{"formula": "Hg₆SSe₅", "sg": "P3m1", "xc": "LAK", "remark": "doubtful: it includes the strain energy of another functional's geometry", "ΔEf [eV/atom]": -0.06}
{"formula": "gallium selenide (GaSe)", "case": "two-dimensional crystal", "xc": "PBEsol+D3", "calculated direct gap Eg,dir [eV]": 2.284}
{"formula": "Zr₂InB", "sg": "P6₃/mmc", "xc": "MACE-MPA-0 (machine-learned potential)", "K0 [GPa]": 96}
{"formula": "B₂AsSb", "sg": "P4̄m2", "case": "+2% (001) biaxial strain, out-of-plane dimension fixed", "xc": "LDA", "remark": "without LO-TO splitting", "ω_max(Γ) [cm^-1]": 653}
{"formula": "aluminum nitride (AlN)", "sg": "P6₃/mmc", "xc": "PBEsol", "K0 [GPa]": 252, "lab value": "AlN (P63mc): bulk modulus 200 GPa (polycrystal, ultrasonic)"}
{"formula": "Ca₂OsH₆", "sg": "Fm3̄m", "case": "keeping the Sr₂OsH₆ lattice", "xc": "PBE", "calculated direct gap Eg,dir [eV]": 2.458}
{"formula": "ThMn12-type Be₁₂Ti", "xc": "PBE", "D(E) averaged from about 0.4 eV below to about 0.4 eV above EF [states/eV per atom]": 0.211}
{"formula": "Li₂Cr₃TeO₈", "sg": "R3̄m", "case": "biaxially strained by +0.75% in the (101̄0) plane", "xc": "PBEsol", "unit cell dimension c [Å]": 15.27, "D_calc [g/cm³]": 4.638, "mean nearest-neighbour distance [Å]": 1.993, "d_min(O–first shell) [Å]": 1.978, "longest O bond length in the first coordination shell [Å]": 2.138, "lattice strain perpendicular to the (101̄0) planes [%]": -0.527}
{"formula": "rhenium ditelluride (ReTe₂)", "case": "two-dimensional crystal, keeping the WTe₂ lattice", "xc": "PBE", "WF [eV]": 3.69}
{"formula": "Mo2SSe2Te", "sg": "Pm", "case": "-1% uniaxial strain along [010]", "xc": "r²SCAN+D3(BJ)", "a [Å]": 5.759, "lattice parameter b [Å]": 3.291, "unit cell dimension c [Å]": 13.21, "D_calc [g/cm³]": 6.758, "mean nearest-neighbour distance [Å]": 2.517, "d_min(S–first shell) [Å]": 2.416}
{"formula": "tetragonal LaVO4", "sg": "I41/amd", "case": "+2% biaxial strain in the (100) plane", "xc": "PBE", "atomic volume [Å3/atom]": 16.0, "lab value": "unstrained LaVO4 (P21/c): volume 13.91 Å³/atom (diffraction)"}
{"formula": "ZrSn₃S₈", "case": "two-dimensional crystal, biaxial in-plane strain ε = -1.2%", "xc": "rSCAN", "effective mass of electrons [m₀]": 0.35}